According to vdW-DF2, Sc2TaVO8 (I-4) has a hole mass (harmonic mean over directions) of 2.155 m_e.
According to PET-MAD-S 1.6 (machine-learned potential), hexagonal LaTiAl4 (P6/mmm, no. 191) (remark: without LO-TO splitting) has a highest zone-center phonon frequency of 366 cm-1.
At the AM05 level, hexagonal Ca2PH (P-6m2, no. 187) (under an applied pressure of 6 GPa) shows a volume of 23.2 Å³/atom.
According to DFT-PBE, HfTi3O8 (Cmmm) (+1% uniaxial strain along [100]) has a lattice constant a of 6.688 Å, a lattice constant b of 6.672 Å, a lattice constant c of 6.056 Å, a density of 5.531 g/cm³, a mean distance to the nearest neighbour of 1.975 Å and a shortest distance from Ti to its first shell of neighbours of 1.958 Å.
According to AM05, Pb2SeTe (R-3m) (at 0.5 GPa) has a volume of 31.4 Å³/atom.
At the AM05 level, trigonal SrAl2Si2 (P-3m1, no. 164) (under an applied pressure of 2 GPa) shows a density of states within about 0.2 eV of the Fermi level of 0.150 states/eV per atom.
At the PBE+U level, triclinic K2Ni3Si5O14 (P-1, no. 2) shows a net magnetic moment of 0.25 μB/atom.
At the r2SCAN+rVV10 level, Zr3VC4 (Pm-3m) shows a calculated band gap of 0.00 eV.
According to DFT (LDA), tetragonal Pb2ZrTiO6 (PZT 50/50) (P4mm, no. 99) (biaxial ε∥ = -0.5%, (001) plane) has a volume of 13.0 Å³/atom.
At the MS2 level, cubic CeS (cerium monosulfide) (Fm-3m, no. 225) shows a mean Fermi velocity of 1.492 10⁵ m/s, a shear modulus (Hill average) of 51.09 GPa, a Young's modulus (Hill average) of 129.9 GPa, an elastic constant C11 of 256.2 GPa, an elastic constant C12 of 14.14 GPa and an elastic constant C44 of 26.14 GPa.
At the DFT-PBEsol level, rhombohedral K4BeAs2 (R-3m, no. 166) shows a lowest optical phonon at the zone centre (negative if imaginary) of 40.19 cm⁻¹.
At the DFT (LDA) level, trigonal Mo2SeS3 (P3m1, no. 156) (biaxial ε∥ = -0.8%, (0001) plane) shows a calculated band gap of 0.78 eV. Experiment gives Mo2SeS3 (alloy, P63/mmc) an optical gap of 1.79 eV (1 layer, photoluminescence).
According to rev-vdW-DF2, h-boron nitride (P63/mmc, no. 194) (ε_[11-20] = +2%, uniaxial) has a volume of 9.1 Å³/atom. When unstrained BN (P63/mmc) is measured, the volume is 9.04 Å³/atom (diffraction).
At the DFT (LDA) level, trigonal SnTiNb2S8 (P3m1, no. 156) shows a density of states within about 0.4 eV of the Fermi level of 0.365 states/eV per atom.
At the DFT-PBE level, hexagonal Ta2NbN3 (P-6, no. 174) (-3.6% equibiaxial strain in (0001), other strain components zero) (remark: doubtful) shows a density of states within about 0.2 eV of the Fermi level of 0.098 states/eV per atom.
At the MACE-MPA-0 (machine-learned potential) level, trigonal InGa3As4 (P3m1, no. 156) shows a formation energy of -0.30 eV/atom.
At the PBEsol0 level, cubic PTO (Pm-3m, no. 221) shows a calculated smallest direct gap of 3.362 eV.
According to DFT-PBE, monoclinic TaMo3N4 (P2/m, no. 10) has a density of states within about 0.2 eV of the Fermi level of 0.490 states/eV per atom.
According to PBEsol+U, tetragonal Sr2ScNbO6 (P4/mmm, no. 123) has a mean electron effective mass of 0.62 m_e.
At the hybrid DFT (HSE06) level, cubic NbP (niobium phosphide) (Fm-3m, no. 225) shows a calculated band gap of 0.00 eV. As measured, NbP (I41md) has a band gap of 0 eV (a metal, no gap).
According to DFT-PBEsol, cubic NiS (nickel monosulfide) (Fm-3m, no. 225) has an elastic constant C44 of 30.49 GPa, a Poisson's ratio (Hill average) of 0.347, a longitudinal speed of sound in a polycrystal of 6.195 km/s, a transverse speed of sound in a polycrystal of 2.997 km/s and an elastic Debye temperature of 431.0 K. Experiment gives NiS (P63/mmc) a Debye temperature of 373 K (calorimetric, low-temperature heat capacity).
According to PBE0@PBE, orthorhombic InS (Pnnm) has a calculated smallest direct gap of 2.875 eV. In experiments on it, the smallest direct gap is 2.58 eV (orthorhombic, single crystal, 10 K, optical absorption).
At the r2SCAN+rVV10 level, RuNiCuAl3 (Cmcm) shows a volume of 12.8 Å³/atom.
At the DFT-PBE level, orthorhombic Ti2TaNi2PdGe3 (Amm2, no. 38) (+1.5% equibiaxial strain in (001), other strain components zero) (remark: doubtful: the average over energy may be far from the value at the Fermi level itself, and can even change the other way) shows a density of states within about 0.2 eV of the Fermi level of 0.548 states/eV per atom.